Calculated properties

[DFT-r2SCAN] beta-MoGe2 [I4/mmm]: mean atomic volume = 15.0 Å³ per atom [measured: MoGe2 (Pnma): volume = 15.65 Å³/atom (diffraction)]
[DFT-PBEsol] ordered Zr0.75Ti0.25Sb [P-6m2], P-6m2-type order, 50% pairs of dissimilar atoms: mean atomic volume = 23.3 Å³ per atom
[DFT-HSE06] USbTe [P4/nmm]: mean atomic volume = 29.2 Å³ per atom [measured: volume = 28.15 Å³/atom (diffraction)]
[DFT-PBEsol] La4BiS7 (lanthanum bismuth sulfide) [P-4m2], at 3 gigapascals: mean atomic volume = 22.3 Å³ per atom
[DFT-r2SCAN] intermetallic HfPt6Ag [Cmmm], Cmmm ordering: mean atomic volume = 15.9 Å³ per atom
[DFT-r2SCAN] ZrTi3Si3Ge [Pm]: mean atomic volume = 15.8 Å³ per atom
[DFT-HSE06] BaCa3Rh6Cu2 [R3m], -3.6% uniaxial strain along [0001]: mean atomic volume = 17.7 Å³ per atom
[DFT-r2SCAN] LiHg2GaTe4 (lithium mercury gallium telluride) [I-4]: mean atomic volume = 32.5 Å³ per atom
[DFT-PBEsol] Bi-I, -2% (10-10) biaxial strain (remark: doubtful: this method may have relaxed the cell to another structure than the given one): mean atomic volume = 34.2 Å³ per atom [measured: unstrained Bi (R-3m): volume = 35.38 Å³/atom (diffraction)]
[DFT-r2SCAN] Cs2KSnOF5 [I4mm]: mean atomic volume = 19.6 Å³ per atom
[r2SCAN+D4] SbCl5 [P6_3/mmc], at 1 gigapascals: mean atomic volume = 28.9 Å³ per atom [measured: SbCl5 (P63/mmc) at ambient pressure: volume = 32.43 Å³/atom (diffraction)]
[DFT (LDA)] MnBr2 (manganese bromide) [C2/m]: mean atomic volume = 24.4 Å³ per atom
[EAM (force field)] gamma′-Ni3Al [Pm-3m]: mean atomic volume = 11.0 Å³ per atom
[PET-OMAD-S (machine-learned potential)] PtCuSn6 [R-3]: mean atomic volume = 23.4 Å³ per atom
[DFT (LDA)] intermetallic BaNiPb2 [Cmcm]: mean atomic volume = 26.4 Å³ per atom
[r2SCAN+D3(BJ)] Sr3Bi2Se6 (strontium bismuth selenide) [R-3m]: mean atomic volume = 29.7 Å³ per atom
[DFT-r2SCAN] B1 CdTe, +1.6% uniaxial strain parallel to [001]: mean atomic volume = 28.4 Å³ per atom [measured: unstrained CdTe (F-43m): volume = 34.01 Å³/atom (diffraction)]
[DFT-r2SCAN] In2NSb [R3m]: mean atomic volume = 24.1 Å³ per atom
[DFT-r2SCAN] CoPtNi2Si4 [Pm]: mean atomic volume = 12.6 Å³ per atom
[HSE06+D3] C6H3F3 [C2/c]: mean atomic volume = 11.1 Å³ per atom [measured: volume = 11.65 Å³/atom (233 K, diffraction)]
[r2SCAN+D3(BJ)] C13H6S12 [P-1]: mean atomic volume = 15.0 Å³ per atom [measured: volume = 15.35 Å³/atom (150 K, diffraction)]
[r2SCAN+D4] C17H15NO4 [P1], at 6 gigapascals (remark: doubtful: the cell isn't fully relaxed): mean atomic volume = 7.5 Å³ per atom [measured: C17H15NO4 (P1) at ambient pressure: volume = 10.02 Å³/atom (293 K, diffraction)]
[DFT-HSE06] YFeIn [C2/m], at 4 GPa (remark: doubtful: it relaxed to a cell whose proportions differ from the given one's by over 8%): mean atomic volume = 21.6 Å³ per atom
[DFT-r2SCAN] Cu2HgGeS4 [Pmn2_1], at 12 gigapascals: mean atomic volume = 17.7 Å³ per atom [measured: Cu2HgGeS4 (I-42m) at ambient pressure: volume = 19.84 Å³/atom (diffraction)]